Calculated properties

Formula; Space group; System; Method; Remark; Result; experimental value
W2SSe3; Imm2; neutral Li interstitial, relative to the pure elements, supercell of 24 atoms; rVV10; doubtful: the cells may differ in a second way, such as a distortion that only some of them made, so their differences needn't come from the stated change; formation energy E_f -0.17 eV; -
MgIrRhAl; F-43m; neutral antisite Al on the Rh sublattice, 32-atom supercell; DFT (r2SCAN); -; "average displacement of first-nearest-neighbor atoms away from the defect site 0.083 angstrom; maximum host-atom displacement 0.096 angstrom"; -
(11-20) K5AuP2 surface; R-3m; 5.6 Å thick film; hybrid DFT (HSE06); -; theoretical energy band gap 0.19 eV; -
Ni5B3; Fmmm; Au substituting for Ni (4-fold site), substitution level 1/20; DFT (PBEsol); -; density of states N(E) averaged over approximately E_F ± 0.4 eV 0.516 states/eV per atom; -
Ti2VSn; P4/mmm; -; PET-OMat-S (machine-learned potential); -; wavenumber of the lowest-lying optical phonon at the Brillouin zone centre (negative if imaginary) 153.7 cm-1; -
(001) CdZnGe2O6 surface; C2/c; 5.3 Å thick film; hybrid DFT (HSE06); -; electron affinity (EA) 5.44 eV; -
Sr2CaV2O7; Amm2; -; DFT (PBEsol); -; density of states N(E) averaged over approximately E_F ± 0.4 eV 0.293 states/eV per atom; -
La2PtSn2; C2/m; (010) surface, 9.3 Å film; BEEF-vdW; doubtful: it includes the strain energy of another functional's geometry; surface energy per unit area 1.08 J/m2; -
LaY2Pd9; P4/mmm; Sc substituting for Y, 1 in 4; r²SCAN+SOC; -; density of states N(E) averaged over approximately E_F ± 0.4 eV 0.437 states/eV per atom; -
Ca3Pd2Au; P4/mmm; -; SCAN+rVV10; doubtful; density of states N(E) averaged over approximately E_F ± 0.2 eV 0.382 states/eV per atom; -
Hf2Si; I4/mcm; Ir substituting for Si, 1 in 8; rSCAN; -; density of states N(E) averaged over approximately E_F ± 0.4 eV 0.632 states/eV per atom; -
Zn5SSe4; I-4; I substituting for Se, 1 in 16; hybrid DFT (HSE06); -; "theoretical widest gap in the density of states around E_F 2.455 eV; theoretical gap between the highest occupied and lowest unoccupied levels 0.000 eV"; ZnS0.2Se0.8 (P63mc): band gap = 2.84 eV (nanostructure, UV-vis absorption edge)
Mo2SSe2Te; C2/m; sheet, 1 layer; DFT (r2SCAN); doubtful; ionization potential (IP) 5.08 eV; -
MgHf2O5; Cmcm; (001) surface, 10.4 Å film; DFT (PBEsol); -; electron affinity (EA) 1.80 eV; -
Rb2In2As2O; C2/m; -; rSCAN; doubtful: it includes the strain energy of another functional's geometry; formation energy per atom -0.91 eV atom⁻¹; -
Hf4Zr2C3N3; Pmm2; neutral Hf vacancy (site 3 of 4), 24-atom cell; DFT (r2SCAN); -; density of states N(E) averaged over approximately E_F ± 0.4 eV 0.166 states/eV per atom; -
ZrTiVN3; P3m1; -; LAK; doubtful: it includes the strain energy of another functional's geometry; formation energy per atom -1.50 eV atom⁻¹; -
L10 VIr; P4/mmm; Ag substituting for Ir, substitution level 1/16; DFT (r2SCAN); -; "lattice constant a 2.741 angstrom; lattice constant c 3.654 angstrom; atomic volume change ΔΩ/Ω_0 0.610 %"; -
Y3AsS2; P-3m1; (10-10) surface, 10.2 Å film; SOGGA; doubtful: it includes the strain energy of another functional's geometry; surface energy per unit area 1.37 J/m2; -
(100) CdHgS2 surface; P-4m2; 18.6 Å thick film; DFT (PBEsol); -; surface energy per unit area 0.34 J/m2; -
KAgReBr3Cl3; P1; -; DFT (PBEsol); doubtful; hole effective mass (harmonic mean over directions) 2.396 mₑ; -
Ag2GaAlO4; I-4; Zn substituting for Ga, substitution level 1/4; DFT (r2SCAN); -; "total spin moment per cell 1 Bohr magnetons; highest spin moment of any atom 0.095 Bohr magnetons"; -
Ti4Pd4Zn; I4/mmm; neutral Ti-site vacancy, 27-atom supercell; vdW-DF2; -; density of states N(E) averaged over approximately E_F ± 0.4 eV 1.003 states/eV per atom; -
(001) In2Se surface; Cmcm; 15.0 Å thick film; DFT (r2SCAN); -; "nearest-neighbor distance averaged over all atoms 2.876 angstrom; film thickness (nucleus to nucleus) 12.69 angstrom; shortest interatomic distance 2.820 angstrom"; -
Ta5Mo4; P-3m1; -; DFT (r2SCAN); -; density of states N(E) averaged over approximately E_F ± 0.4 eV 0.786 states/eV per atom; -
SrRu2Ge2; I4/mmm; (101) surface, 4.0 Å film; DFT (PBEsol); -; density of states N(E) averaged over approximately E_F ± 0.2 eV 0.948 states/eV per atom; -
HfTa2Co4Ge2Si2; Immm; -; PET-OMat-S (machine-learned potential); -; "polycrystalline shear modulus in the Voigt-Reuss-Hill approximation 106.8 GPa; E_VRH 270.9 GPa; highest zone-center phonon frequency of the computed cell 430.4 cm-1; energy of mixing ΔE_mix (reference states: Ta3Co4Ge2Si2 and Hf3Co4Ge2Si2, both in space group Immm) -27.76 meV per atom; ν (Hill average) 0.268; isotropic aggregate V_P 5.599 km s⁻¹"; -
SrLaPt2P2; P-3m1; -; MACE-MPA-0 (machine-learned potential); -; "elastic stiffness c44 35.47 GPa; ν (Hill average) 0.315; isotropic aggregate V_P 4.214 km s⁻¹; aggregate shear-wave velocity V_S 2.192 km s⁻¹; Debye temperature Θ_D from the average sound velocity 261.8 K"; -
(100) Ti2C surface; Pnma; 5.0 Å thick film; DFT (LDA); -; density of states N(E) averaged over approximately E_F ± 0.2 eV 0.991 states/eV per atom; -
BaCu2Si; Pmmn; -; DFT (r2SCAN); -; "lattice constant a 4.190 angstrom; unit cell dimension b 6.627 angstrom; lattice constant c 6.083 angstrom; ρ_calc 5.751 g/cm³; nearest-neighbor distance averaged over all atoms 2.613 angstrom; shortest interatomic distance 2.426 angstrom"; -
Y2O2BrI; P4mm; 2D slab, 2-layer; MACE-MPA-0+D3(BJ) (machine-learned potential); -; cleaving energy 0.32 J/m2; -
InAl5N5P; P3m1; neutral P-on-Al antisite (site 5 of 5), 48-atom cell, from the pure elements; hybrid DFT (HSE06); doubtful: it includes the strain energy of another functional's geometry; formation energy E_f 5.35 eV; -